Calculated properties

Formula & Symmetry & Case & Method & Remark & Result & lab value \\
\hline
TaNbAs4 & Cm & +1.5% uniaxial strain along [001] & DFT-PBEsol & - & strain energy 3.025 meV atom⁻¹; σ (uniaxial, tension positive) 3.635 GPa & - \\
cubic cesium hexafluorotantalate & #225 & - & DFT (r2SCAN) & without LO-TO splitting & highest optical phonon frequency at Γ 690 1/cm & - \\
tetragonal Ta7Pt & #139 & -1.5% uniaxial strain along [100], other dimensions held & DFT-PBEsol & - & density of states N(E) averaged over approximately EF ± 0.2 eV 0.664 states/eV per atom; strain energy 4.341 meV atom⁻¹; σ (uniaxial, tension positive) -5.436 GPa & - \\
rhombohedral Zn2TiPbO6 & #146 & - & DFT (r2SCAN) & - & E_form -1.90 eV atom⁻¹ & - \\
tetragonal ZrTaRu2 & #123 & - & PET-OMat-S (machine-learned potential) & - & cell volume per atom 16.8 Å3/atom & - \\
trigonal Ni9InSb2 & #164 & - & hybrid DFT (HSE06) & - & E_form -0.14 eV atom⁻¹ & - \\
tetragonal Ag4Se3 & #141 & - & DFT (r2SCAN) & - & E_form 0.01 eV atom⁻¹ & - \\
trigonal ordered Sn0.75Si0.25O2 & #143 & - & MACE-MPA-0+D3(BJ) (machine-learned potential) & - & cell volume per atom 21.5 Å3/atom & - \\
MgSiN2 & I-42d & on the lattice of CdSiN2 & hybrid DFT (HSE06) & - & calculated lowest direct band-gap energy E_dir 4.844 eV & MgSiN2 (Pna21): smallest direct gap 6.35 eV (film, optical transmittance) \\
monoclinic BaSr2Cu3O6 & #12 & - & DFT (r2SCAN) & - & cell volume per atom 13.8 Å3/atom & - \\
LaTaSbO & P4/nmm & - & hybrid DFT (HSE06) & - & density of states N(E) averaged over approximately EF ± 0.2 eV 0.529 states/eV per atom & - \\
tetragonal CdZrNi2 & #123 & - & DFT-PBEsol & - & direction-averaged ρλ 9.928 10⁻¹⁶ Ω m²; ab-plane ρ × λ 10.60 10⁻¹⁶ Ω m²; c-axis resistivity–mean free path product 8.810 10⁻¹⁶ Ω m²; VRH Poisson's ratio 0.338; polycrystalline P-wave velocity 4.660 km s⁻¹; transverse elastic wave velocity in the polycrystal 2.303 km s⁻¹ & - \\